First-principles data

[r2SCAN+D3(BJ)] 2H beta-gallium monoselenide, 2D slab, 2-layer: VBM depth below vacuum = 5.71 eV; vs experiment: GaSe (P-6m2): ionisation energy 5.4 eV (ultraviolet photoemission in ultrahigh vacuum)
[RPBE] WMo6 [C2/m], (001) surface, 15.7 Å film: calculated energy gap = 0.00 eV
[GGA-PBE] tetragonal ordered InP0.6As0.4 [I-4m2]: elastic stiffness constant C44 = 37.51 GPa, νH = 0.280, empirical Vickers hardness estimate = 4.290 GPa, polycrystalline longitudinal sound velocity = 4.350 km/s, S-wave velocity of the polycrystalline material = 2.406 km/s, Debye temperature from elastic wave velocities = 264.0 K
[GGA-PBE] tetragonal MnPdNiAl intermetallic [P4mm], (110) surface plane, film thickness 8.3 Å: mean nearest-neighbour (NN) spacing = 2.490 Å, slab thickness between the outermost nuclei = 6.493 Å, closest atom–atom distance = 2.386 Å